First-principles data

* AsTeI (R3m, No. 160): HSE06+D3 (remark: without LO-TO splitting) top optical phonon 236 cm-1
* V$_2$W$_2$O$_{11}$ (R-3m, No. 166): r2SCAN+U (remark: without LO-TO splitting) top optical phonon 1061 cm-1
* Na$_6$Cu$_3$Ti$_2$SnO$_{12}$ (C2/m, No. 12): DFT-r2SCAN (remark: without LO-TO splitting) top optical phonon 623 cm-1
* Gd$_2$CuTiO$_6$ (P2$_1$/c, No. 14): r2SCAN+U (remark: without LO-TO splitting) top optical phonon 695 cm-1
* cadmium titanate (Pmc2$_1$, No. 26): r2SCANh (remark: without LO-TO splitting) top optical phonon 802 cm-1; vs experiment: CdTiO3 (R-3): highest zone-centre phonon 694 cm⁻¹ (powder, Raman spectroscopy)
* Rb2HfO3 (Cmce): r2SCAN0 (remark: without LO-TO splitting) top optical phonon 878 cm-1
* Ga$_2$GeSi$_2$As$_2$Se$_2$ (P2$_1$, No. 4): r2SCANh (remark: without LO-TO splitting) top optical phonon 421 cm-1
* ordered Ge$_{0.625}$Si$_{0.375}$S$_2$ (P1, No. 1): r2SCAN+rVV10 (remark: without LO-TO splitting) top optical phonon 577 cm-1